Calculated properties

According to DD-r2SCANH+SOC, tetragonal VLaO4 in I4_1/amd (external pressure of 4.5 GPa) has a calculated E_gap of 5.63 eV. In experiments on VLaO4 (P21/c), the optical gap is 3.4 eV (roughly, from a Tauc plot that assumes an indirect gap, at room temperature, by diffuse reflectance, on a polycrystal).
According to HSEsol, AuNiCa in Imma has a calculated E_gap of 0.00 eV.
According to HSE06, Cd6Se3TeS2 in P31m has a calculated E_gap of 1.71 eV.
At the r²SCAN level, PbCsBr3 in R-3c (-3% isotropic strain within the (0001) plane) shows a calculated E_gap of 2.14 eV.
At the HSE06 level, Al2PAs in Pmc21 (at 6 GPa) shows a calculated E_gap of 2.33 eV.
At the HSE06 level, NiPdSi in P4/nmm (using the PdNiGe cell parameters) shows a calculated E_gap of 0.00 eV.
According to HSE06, RbCsI2 in P4/mmm has a calculated E_gap of 4.59 eV.
At the HSE06+D3(BJ) level, TaNaOCl4 in C2 (-2.4% isotropic strain within the (100) plane) shows a calculated E_gap of 4.01 eV.
According to HSE06, AlKPH in P6_3mc (using the RbAlPH cell parameters) has a calculated E_gap of 3.13 eV.
At the HSE06 level, RuIrNi2Al4 in Pmm2 shows a calculated E_gap of 0.00 eV.
According to PBEsol, RhNi2Co3 in P4/mmm has a calculated E_gap of 0.00 eV.
According to HSE06, Ga4P3As in P3m1 has a calculated E_gap of 1.83 eV. In experiments on GaP0.75As0.25 (alloy, F-43m), the band gap is 2.12 eV (300 K, indirect, single-crystal epitaxial film, optical measurement).
According to PBEsol, PbCoFeMo in F-43m has a calculated E_gap of 0.00 eV.
At the PBE0 level, HfSr2S4 in I4/mmm shows a calculated E_gap of 2.08 eV.
According to GW (G0W0 from r2SCAN), tetradymite-type Bi2Te2Se in R-3m (+5.4% shear strain between [11-20] and [1-100]) has a calculated E_gap of 0.54 eV. When Bi2Te2Se (R-3m) is measured, the band gap is 0.3 eV (n-type).
At the HSE06 level, Rh2Ir3La in P6/mmm shows a calculated E_gap of 0.00 eV.
According to HSE06, RuK2O2F in P-3m1 (remark: doubtful) has a calculated E_gap of 1.33 eV.
At the PBEsol level, InCd2SbO6 in R3 shows a calculated E_gap of 0.72 eV.
According to PBEsol, In2TeS in Pmn21 (+1.2% uniaxial strain along [001]) (remark: doubtful: the k-points may have missed a band edge, or a crossing of bands) has a calculated E_gap of 0.52 eV.
According to vdW-DF-cx, cubic HfSrO3 (external pressure of 10 GPa) has a calculated E_gap of 3.77 eV. As measured, HfSrO3 (cubic perovskite, Pm-3m) at ambient pressure has a band gap of 6.1 eV.
At the HISS+SOC level, RhPt3 in Cmmm shows a calculated E_gap of 0.00 eV.
According to AK13, pseudocubic Si3P4 in P-43m has a calculated E_gap of 1.27 eV.
At the r²SCAN level, W2C in R-3m shows a calculated E_gap of 0.00 eV. When W2C (hexagonal) is measured, the band gap is 0 eV (a metal, no gap).
At the LDA level, IrNbHf2O8 in Cmm2 shows a calculated E_gap of 0.37 eV.
According to r²SCAN, Al3In2Sb5 in R3m has a calculated E_gap of 1.01 eV.
At the HSE12s level, CuTi2Ge in P4/mmm shows a calculated E_gap of 0.00 eV.
At the HSE06 level, TiAg2Rb2Se4 in C222 shows a calculated E_gap of 2.16 eV.
At the HSEsol level, ZnAg in P4/nmm shows a calculated E_gap of 0.00 eV. As measured, ZnAg (phase not stated) has a band gap of 0 eV (metallic, no gap).
At the HSE06 level, NaLaOTe in P4/nmm (using the LaNaOSe cell parameters) shows a calculated E_gap of 2.97 eV.
According to HSE06, CuMgO2 in Cmme (-1.5% [010] uniaxial strain) has a calculated E_gap of 0.00 eV.
At the evGW@r2SCAN level, PTeS2 in P1 shows a calculated E_gap of 2.11 eV.
At the rVV10 level, beta-Y2Si2O7 (+0.75% isotropic strain within the (100) plane) shows a calculated E_gap of 4.56 eV.